With vdW-DF2, we obtain for antiperovskite PbSr₃O (#221) a volume per atom of 29 Å^3/atom. Experiment gives PbSr3O (Pm-3m) a volume of 27.32 Å³/atom (diffraction).
Calculations on Mo3W (Fm-3m) with SOGGA yield a lowest zone-center optical phonon frequency (negative if imaginary) of 184.0 cm-1.
With PET-OMat-S (machine-learned potential), we obtain for InPdMg₄ (#97) (remark: without LO-TO splitting) a top zone-centre optical mode of 256 cm-1.
With PBEsol, we obtain for PtV (#123) an average v_F of 4.626 10⁵ m/s, a polycrystalline shear modulus in the Voigt-Reuss-Hill approximation of 157.6 GPa, a polycrystalline Young's modulus (Hill) of 396.2 GPa, a total energy with respect to the Pmma structure of -4.28 meV/atom, a Poisson's ratio ν_H in the Hill approximation of 0.257 and a longitudinal sound velocity v_l (polycrystalline) of 5.695 km/s.
With PBEsol, we obtain for Pd₂YP₂ (#123) a volume per atom of 16 Å^3/atom.
Calculations on potassium aluminum molybdate (#164) with r2SCAN yield a theoretical band gap E_g of 4.4 eV.
Calculations on Pd₂Ta₃ (#139) with PBEsol yield an enthalpy of formation of -0.3 eV per atom.
Calculations on CuCaTeF (#129) (+0.75% biaxial strain in the (001) plane) with r²SCANh yield a theoretical band gap E_g of 2.8 eV.
Calculations on ω-titanium (+1.2% uniaxial strain along [1-100]) with rSCAN (remark: doubtful: the average over energy may be far from the value at the Fermi level itself, and can even change the other way) yield a mean density of states in a window of roughly ±0.2 eV centred on E_F of 0.837 states/eV per atom.
With BEEF-vdW, we obtain for Mo₄HfSe₉Te (#156) a volume per atom of 23 Å^3/atom.
With PBEsol, we obtain for LuLi₃Br₆ (#146) an enthalpy of formation of -1.8 eV per atom.
With HSE06, we obtain for Sc3In2Al2N7 (R-3m) (-1% biaxial strain in the (0001) plane) (remark: without LO-TO splitting) a top zone-centre optical mode of 749 cm-1.
Calculations on Bi₂Ag₃K₃ (#166) with r2SCAN yield a lowest zone-center optical phonon frequency (negative if imaginary) of 47.39 cm-1, a direction-averaged optical dielectric constant of 9.057 and a zero-frequency electronic refractive index (directional average) of 3.010.
With HSE06, we obtain for Ir2PtCuAl4 (C222) a lowest zone-center optical phonon frequency (negative if imaginary) of 85.26 cm-1.
With PBEsol, we obtain for RuFe₂LaSr₂O₉ (#164) an enthalpy of formation of -2.2 eV per atom.
With r2SCAN, we obtain for ZnTi (P4/nmm) an in-plane ρλ product of 8.929 10⁻¹⁶ Ω m² and a bulk resistivity × MFP, c direction of 22.32 10⁻¹⁶ Ω m².
With AM05, we obtain for InLa₇ (#225) a theoretical band gap E_g of 0.0 eV.
With PBEsol, we obtain for InMg₂ (#59) a volume per atom of 23 Å^3/atom.
With SCAN, we obtain for B₃N₂P (#119) (at 12 GPa) a volume per atom of 7 Å^3/atom.
With EV93, we obtain for Pb₂SrO₂I₂ (#12) (+3% biaxial strain in the (001) plane) a theoretical band gap E_g of 2.8 eV.
Calculations on beta-indium monoselenide (+2% uniaxial strain along [1-100]) with PET-OMat-S+D3(BJ) (machine-learned potential) yield a lowest zone-center optical phonon frequency (negative if imaginary) of 16.58 cm-1.
Calculations on InCu₅ (#12) (+3% biaxial strain in the (001) plane) with LDA yield a volume per atom of 13 Å^3/atom.
Calculations on Y4Au3Cd (P4/mmm) with PBEsol yield a volume per atom of 23 Å^3/atom.
Calculations on PdBaAs (#187) with HSE06 yield a volume per atom of 26 Å^3/atom.